{"compound": "monoclinic Mn2BeMgTe4", "space_group": "Cm", "system": "+1.5% uniaxial deformation along [010]", "method": "DFT-PBEsol", "longest distance from Mg to its first shell of neighbours [Å]": 2.796, "mean transverse strain [%]": -0.493}
{"compound": "TaNbO", "space_group": "P4mm", "method": "HSE06+D3(BJ)", "density of states within about 0.2 eV of the Fermi level [states/eV per atom]": 0.403}
{"compound": "trigonal GaIn5P3Sb3", "space_group": "P3m1", "method": "SCAN+rVV10", "formation energy [eV/atom]": -0.15}
{"compound": "tetragonal BiNiNO", "space_group": "P4/nmm", "method": "r²SCAN+rVV10", "computed band gap [eV]": 0.00}
{"compound": "MnFeCo3Ni3", "space_group": "P4mm", "method": "MEAM (force field)", "elastic constant C44 [GPa]": 93.01, "Poisson's ratio (Hill average)": 0.317, "longitudinal speed of sound in a polycrystal [km/s]": 5.871, "transverse speed of sound in a polycrystal [km/s]": 3.040, "elastic Debye temperature [K]": 452.4}
{"compound": "willemite-II Si3N4", "space_group": "I-43d", "system": "+0.5% biaxial strain in the (001) plane", "method": "DFT-PBEsol", "static dielectric constant": 9.5, "experimental value": "unstrained Si3N4 (phase not stated): static permittivity = 7 (microwave)"}
{"compound": "tetragonal GaCuCl4", "space_group": "I-4", "method": "PET-MAD-S 1.6 (machine-learned potential)", "volume [Å³/atom]": 24.9, "experimental value": "GaCuCl4 (P-42c): volume = 24.90 Å³/atom (288 K, diffraction)"}
{"compound": "tetragonal Pt3Pd3Ta2Mg4", "space_group": "P4/mmm", "method": "HSE12s", "volume [Å³/atom]": 15.7}
{"compound": "tetragonal InPt6Ni", "space_group": "P4/mmm", "method": "r²SCAN+rVV10", "density of states within about 0.2 eV of the Fermi level [states/eV per atom]": 1.225}
{"compound": "SnZr2S3Se3", "space_group": "R3", "method": "r²SCAN+D3(BJ)", "computed smallest direct gap [eV]": 1.136}
{"compound": "monoclinic Ni5Fe5Co2", "space_group": "C2/m", "method": "PBEsol+DMFT", "largest lasting moment of a d shell in the paramagnet [μB]": 2.241, "largest instantaneous moment of a d shell [μB]": 2.588}
{"compound": "ScNi7O12", "space_group": "Im-3", "method": "CHGNet 0.3.0 (machine-learned potential)", "remark": "without LO-TO splitting", "highest zone-center phonon frequency [cm-1]": 529}
{"compound": "orthorhombic V6ZrHfGe4", "space_group": "Amm2", "system": "with the lattice vectors of HfZrTi6Ge4", "method": "DFT-HSE06", "computed band gap [eV]": 0.00}
{"compound": "tetragonal ZnBa3P2O", "space_group": "P4/mmm", "system": "external pressure of 1.5 GPa", "method": "DFT-PBEsol", "remark": "doubtful: the gap is so narrow that the bands may be inverted", "hole mass (harmonic mean over directions) [m_e]": 0.268}
{"compound": "tetragonal Na2CsSbSe4", "space_group": "I-42m", "method": "DFT-r2SCAN", "volume [Å³/atom]": 33.9}
{"compound": "tetragonal CaBeO2", "space_group": "I-42d", "method": "DFT-r2SCAN", "volume [Å³/atom]": 10.2}
{"compound": "monoclinic Ca4Mg2As2BiSb", "space_group": "Cm", "system": "-0.5% uniaxial deformation along [001]", "method": "DFT-r2SCAN", "volume [Å³/atom]": 28.3}
{"compound": "orthorhombic AlHf2", "space_group": "Cmcm", "method": "DFT-PBEsol", "density [g/cm³]": 10.92, "mean distance to the nearest neighbour [Å]": 2.938, "lattice constant a [Å]": 3.137, "lattice constant b [Å]": 15.15, "lattice constant c [Å]": 4.912, "mean distance from the Hf site to its 12 nearest neighbours [Å]": 3.027, "experimental value": "AlHf2 (I4/mcm): density = 10.283 g/cm³ (X-ray)"}
{"compound": "orthorhombic Ni4CoPd2", "space_group": "Imm2", "method": "DFT-HSE06", "density of states within about 0.2 eV of the Fermi level [states/eV per atom]": 0.321, "spin polarisation near the Fermi level [%]": -33.60, "largest spin moment on one atom [μB]": 2.303}
{"compound": "Fe3Pt2Ni", "space_group": "P3m1", "method": "DFT-r2SCAN", "density of states within about 0.2 eV of the Fermi level [states/eV per atom]": 0.830, "spin polarisation near the Fermi level [%]": -62.32, "largest spin moment on one atom [μB]": 3.161}
{"compound": "TaNb4As5", "space_group": "R-3m", "system": "at 6 GPa", "method": "DFT-PBEsol", "volume [Å³/atom]": 17.1}
{"compound": "rhombohedral Pt2Ge3Se5", "space_group": "R-3m", "system": "external pressure of 3 GPa", "method": "DFT-PBEsol", "remark": "doubtful", "density of states within about 0.2 eV of the Fermi level [states/eV per atom]": 0.413}
{"compound": "α-WB", "system": "+1.5% uniaxial deformation along [100]", "method": "DFT-r2SCAN", "density of states within about 0.2 eV of the Fermi level [states/eV per atom]": 0.281, "energy relative to the unstrained cell [meV/atom]": 3.040, "uniaxial stress, positive in tension [GPa]": 6.481}
{"compound": "InAl5As4P2", "space_group": "P3m1", "system": "at 6 GPa", "method": "WC", "onset of strong absorption (10 per μm) [eV]": 2.813, "reflectance at 589 nm [%]": 32.32, "refractive index at 589 nm": 3.635, "extinction coefficient at 589 nm": 0.026, "refractive index at 193 nm": 1.233, "extinction coefficient at 193 nm": 2.760}
{"compound": "monoclinic Al2Bi3ScO9", "space_group": "C2/m", "method": "DFT-HSE06", "remark": "doubtful: it includes the strain energy of another functional's geometry", "formation energy [eV/atom]": -2.04}
{"compound": "orthorhombic CS2", "space_group": "Pbcn", "system": "external pressure of 1.5 GPa", "method": "HSE06+D3", "computed band gap [eV]": 3.47}
{"compound": "tetragonal Mg2SnCa2Se5", "space_group": "I4mm", "method": "MACE-MPA-0 (machine-learned potential)", "elastic constant C44 [GPa]": 16.01, "Poisson's ratio (Hill average)": 0.285, "longitudinal speed of sound in a polycrystal [km/s]": 4.373, "transverse speed of sound in a polycrystal [km/s]": 2.399, "elastic Debye temperature [K]": 272.8}
{"compound": "cubic Li7Pt", "space_group": "Fm-3m", "system": "under biaxial strain of +3% in the (001) plane", "method": "MS2", "volume [Å³/atom]": 15.5}
{"compound": "tetragonal CoFeTi2", "space_group": "P4/mmm", "method": "BLYP+SOC", "net magnetic moment [μB/atom]": 0.19}
{"compound": "monoclinic AgCu2La8", "space_group": "C2/m", "method": "DFT-r2SCAN", "volume [Å³/atom]": 30.7}
{"compound": "rhombohedral GaIn3Te2Se2", "space_group": "R3m", "system": "under biaxial strain of +2.4% in the (0001) plane", "method": "rev-vdW-DF2", "volume [Å³/atom]": 32.5}
{"compound": "tetragonal NiCoCaSi2", "space_group": "I-4m2", "method": "DFT (LDA)", "remark": "without LO-TO splitting", "highest zone-center phonon frequency [cm-1]": 388}